First-principles data

β-lithium nitride (+2.25% biaxial strain in the (10-10) plane) was studied in LDA, where its lattice constant c equals 6.298 Å, its D_calc equals 1.752 g/cc, its mean nearest-neighbour distance equals 2.026 Å, its d_min(Li–first shell) equals 1.986 Å, its d_max from Li to its first coordination shell equals 2.316 Å and its strain along the (10-10) plane normal equals -0.986 %. In the lab, unstrained Li3N (P63/mmc) shows a = 3.552, c = 6.311 Å (powder, 293 K). In the lab, unstrained Li3N (hexagonal, P6/mmm) shows a density of 1.27 g/cm³ (298 K).

magnesium hafnate (MgHfO3) [P4mm, no. 99] was studied in PBE+D3(BJ) (remark: doubtful), where its lattice constant c equals 4.406 Å.